Simulation summary

KNa4Cl5 (R-3m)
functional: DFT-PBEsol
computed minimum direct band gap: 4.950 eV

rhombohedral manganese ruthenium antimonide (MnRu2Sb) (R-3m)
functional: vdW-DF2
net spin moment: 0.00 μ_B/atom

tetragonal IrPt intermetallic (P4/mmm)
functional: hybrid DFT (HSE06)
remark: doubtful
⟨vF⟩: 5.148 10⁵ m/s

tetragonal indium gallium aluminum arsenide (In2Ga2AlAs5) (I-4m2)
functional: DFT (r2SCAN)
atomic volume: 24.9 Å^3/atom

monoclinic Ag2GeHgSe2Te2 (C2)
functional: DFT (r2SCAN)
highest Gamma-point phonon wavenumber of the calculated cell: 256.7 cm⁻¹

YZrNi4Al2 (P-6m2)
functional: DFT-PBEsol
formation energy: -0.60 eV per atom

monoclinic Al3As2InN2 (Cm)
functional: MACE-MPA-0 (machine-learned potential)
remark: doubtful: it relaxed to a cell whose proportions differ from the given one's by over 8%
atomic volume: 16.8 Å^3/atom

hexagonal O2Si (P6322), uniaxial [0001] strain of +2.4%
functional: B1WC
computed minimum direct band gap: 7.299 eV
elastic strain energy: 6.414 meV atom⁻¹
uniaxial stress σ (positive in tension): 5.409 GPa
measured: unstrained O2Si (P42/mnm): optical gap = 8.75 eV (single crystal, 290 K, optical absorption threshold)

L12 Pt3In (Pm-3m)
functional: sX-LDA
density of states within about 0.2 eV of the Fermi energy: 0.542 states/eV per atom
⟨vF⟩: 5.594 10⁵ m/s

trigonal TiTaNbRu3 intermetallic (P3m1)
functional: PET-MAD-S 1.6 (machine-learned potential)
GH: 75.92 GPa
modulus of elasticity (Hill average): 199.8 GPa
C11: 283.5 GPa
C12: 129.6 GPa
C13: 127.0 GPa
C33: 291.9 GPa

tetragonal lithium lanthanum indium oxide (Li2LaInO4) (I-42m)
functional: r2SCAN+D3(BJ)-ATM
atomic volume: 12.4 Å^3/atom

rhombohedral cesium iridium sulfide (CsIrS2) (R-3m)
functional: DFT (LDA)
⟨vF⟩: 2.812 10⁵ m/s

orthorhombic gallium aluminum nitride (GaAl3N4) (Pmn21)
functional: r2SCAN+D3(BJ)-ATM
formation energy: -1.42 eV per atom

tetragonal beryllium zinc telluride (BeZnTe2) (I-42d)
functional: hybrid DFT (HSE06)
a: 5.905 Å
lattice parameter c: 11.67 Å
theoretical density: 5.380 g/cm3
average nearest-neighbor distance ⟨dNN⟩: 2.501 Å
mean interatomic distance between tellurium and its 4 nearest neighbouring atoms: 2.551 Å

Fe3Ge (Pm-3n)
functional: MS-B86bl
net spin moment: 1.93 μ_B/atom
measured: Fe3Ge (P63/mmc): net moment = 1.5 μB/atom (by magnetisation measurements)

hexagonal N2SeZr2 (P63/mmc), under 8 GPa pressure
functional: HISS
lowest q = 0 optical phonon frequency ν_opt (minus sign if imaginary): 83.57 cm⁻¹

HfIr2Si2 (I4/mmm)
functional: DFT-PBEsol
bulk modulus K: 233 GPa

monoclinic CdHgMgS4Zn (Pm)
functional: MACE-MPA-0 (machine-learned potential)
lowest q = 0 optical phonon frequency ν_opt (minus sign if imaginary): 35.07 cm⁻¹

TiPdGe (F-43m), +1.5% biaxial strain in the (110) plane, other dimensions held
functional: PET-OMat-S (machine-learned potential)
elastic strain energy: 7.025 meV atom⁻¹
mean in-plane normal stress in the tension-positive convention: 4.122 GPa

RbKNaSb (P63mc)
functional: r2SCAN0
computed minimum direct band gap: 1.692 eV

monoclinic platinum nickel telluride (PtNiTe4) (C2/m)
functional: optB88-vdW
lowest q = 0 optical phonon frequency ν_opt (minus sign if imaginary): 60.38 cm⁻¹

cubic Li8Po3Te (Pm-3m)
functional: DFT-PBEsol
formation energy: -0.89 eV per atom

rhombohedral HgMn3S2Te2 (R3m)
functional: DFT-PBEsol
remark: not the ground state
atomic volume: 25.9 Å^3/atom

rhombohedral Co4P4SSe3 (R3)
functional: DFT (r2SCAN)
formation energy: -0.48 eV per atom

Mn5Si (Cmmm)
functional: optB88-vdW
net spin moment: 0.50 μ_B/atom

tetragonal Y3RhZn2 intermetallic (P4/mmm)
functional: DFT-PBEsol
remark: without LO-TO splitting
top zone-centre optical mode: 187 cm⁻¹

RuWCN (Pmn21)
functional: HSEsol
density of states within about 0.2 eV of the Fermi energy: 0.315 states/eV per atom

rhombohedral As2STe2 (R-3m)
functional: r2SCAN+D4
atomic volume: 25.7 Å^3/atom

monoclinic HfPtSTe5Zr (Cm)
functional: BLYP
remark: doubtful: it includes the strain energy of another functional's geometry
formation energy: -0.67 eV per atom

rhombohedral indium silver antimonide (InAg2Sb) (R-3m)
functional: DFT (r2SCAN)
remark: without LO-TO splitting
top zone-centre optical mode: 128 cm⁻¹

orthorhombic strontium lead sulfide (SrPb4S5) (Immm)
functional: DFT-PBEsol
remark: doubtful
ε∞ (isotropic average): 13.15
direction-averaged n(0): 3.626

cubic SrAg5 intermetallic (F-43m)
functional: hybrid DFT (HSE06)
remark: doubtful: it includes the strain energy of another functional's geometry
formation energy: -0.14 eV per atom